Calculated properties

SevenNet-0 (machine-learned potential) predicts that cubic Li3Bi in Fm-3m has a V/N of 18.8 Å^3/atom. PET-OMat-S (machine-learned potential) predicts that InY2AlN4 in P-4m2 has a lowest zone-center optical phonon frequency (negative if imaginary) of 101.0 cm-1. SevenNet-0 (machine-learned potential) predicts that Fe2 Ir1 Ni5 in I4/mmm, #139 has a lowest zone-center optical phonon frequency (negative if imaginary) of 65.77 cm-1. PBE0 predicts that Ca1 La2 O6 Ti1 in P2$_1$/c, #14 (uniaxial [010] strain of +1.5%) has a calculated direct band gap of 5.758 eV. r²SCAN gives As3 In6 P1 Sb2 in P3m1, #156 an electronic density of states near the Fermi level (within about 0.4 eV) of 0.409 states/eV per atom. r2SCANh predicts that Cd1 Hg1 Se2 in Cm, #8 has a calculated E$_{gap}$ of 0.58 eV. MACE-MPA-0 (machine-learned potential) predicts that Al2CS in R3m has a Voigt–Reuss–Hill shear modulus of 56.01 GPa, a Young's modulus (Voigt–Reuss–Hill average) of 141.5 GPa, a C11 of 227.8 GPa, a C12 of 88.54 GPa, a C13 of 31.48 GPa and a C33 of 165.1 GPa. GGA-PBEsol gives Si3 Sn1 in P-3m1, #164 (-1.5% (10-10) biaxial strain) a V/N of 22.8 Å^3/atom. GGA-PBEsol gives LiH in Fm-3m (-1.2% biaxial strain in the (111) plane) a calculated direct band gap of 2.712 eV. MACE-MPA-0 (machine-learned potential) gives Co1 Cu1 In1 in P6$_3$/mmc, #194 an E$_f$ of 0.19 eV atom⁻¹. DFT-LDA gives anti-CdI2-type Ti2O in P-3m1 a V/N of 11.6 Å^3/atom. CHGNet 0.3.0 (machine-learned potential) predicts that InAlPSb in R3m (+1% biaxial strain in the (0001) plane) (remark: doubtful: it relaxed to a cell whose proportions differ from the given one's by over 8%) has a V/N of 26.7 Å^3/atom. GGA-PBE predicts that Co6 Mo1 Ta1 in P4/mmm, #123 (ε$_{biax}$ = +4.5% in the (001) plane, all other strains zero) has a calculated E$_{gap}$ of 0.00 eV. GGA-PBEsol predicts that ReSb4 in P-1 has a longest Re bond length in the first coordination shell of 2.725 Å. rev-vdW-DF2 predicts that Mo1 Te4 W1 in Cm, #8 has a V/N of 25.8 Å^3/atom. GGA-PBE gives Cd2Hg2S3Se in P3m1 (-2% biaxial strain in the (10-10) plane) a calculated E$_{gap}$ of 0.00 eV. Measurements on unstrained KZnP (P63/mmc) find a volume of 24.48 Å³/atom (diffraction). r²SCAN gives KZnP in P63/mmc (+1% biaxial strain in the (0001) plane) a V/N of 24.3 Å^3/atom. GGA-PBEsol predicts that Al1 Li2 Ti1 in Fm-3m, #225 has an E$_f$ of 0.09 eV atom⁻¹. PBE+D3(BJ) gives Mo1 Se4 Te4 W3 in Pmm2, #25 (uniaxial [001] strain of -1%) (remark: doubtful) a hole effective mass (harmonic mean over directions) of 1.235 m0. GW (G0W0@PBE) gives Al4 As1 P3 in R3m, #160 a calculated E$_{gap}$ of 2.10 eV. PBE+D3(BJ) gives As1 P1 Te3 in C2/m, #12 an E$_f$ of 0.05 eV atom⁻¹. SevenNet-0 (machine-learned potential) predicts that Al2 Ga1 In1 Se6 in Cm, #8 (remark: doubtful: it relaxed to a cell whose proportions differ from the given one's by over 8%) has an E$_f$ of -0.66 eV atom⁻¹. MACE-MPA-0 (machine-learned potential) gives Sr2HfSnS6 in P-3m1 an E$_f$ of -1.30 eV atom⁻¹. GGA-PBEsol gives GaVC2 in P63mc a lowest zone-center optical phonon frequency (negative if imaginary) of 80.02 cm-1. HSE predicts that a free-standing 2D crystal of S1 Se1 V1 (in the unit cell of TiSSe) has a highest spin moment of any atom of 1.285 μ_B. r²SCAN predicts that ZrGeO4 in P4/nbm has a m$_e$* of 1.25 m0. PBE+D3(BJ) gives SnMgO2 in P4mm (remark: doubtful) a hole effective mass (harmonic mean over directions) of 1.644 m0. revTPSS gives N2 Ti1 V1 W2 in C222$_1$, #20 an electronic density of states near the Fermi level (within about 0.4 eV) of 0.436 states/eV per atom. GGA-PBEsol gives Al3 In1 N4 in P3m1, #156 (uniaxial [0001] strain of -3.6%) a calculated E$_{gap}$ of 1.66 eV. GGA-PBE gives Cd1 Li2 Si1 Te4 in I-4, #82 an E$_f$ of -0.53 eV atom⁻¹. GGA-PBE gives Ge2 Si2 Ti3 Zr1 in Pmm2, #25 a longest Zr bond length in the first coordination shell of 3.124 Å. PBE+U predicts that CrAl2F9 in P-3m1 has a lattice constant a of 5.255 Å and a unit cell dimension c of 6.464 Å.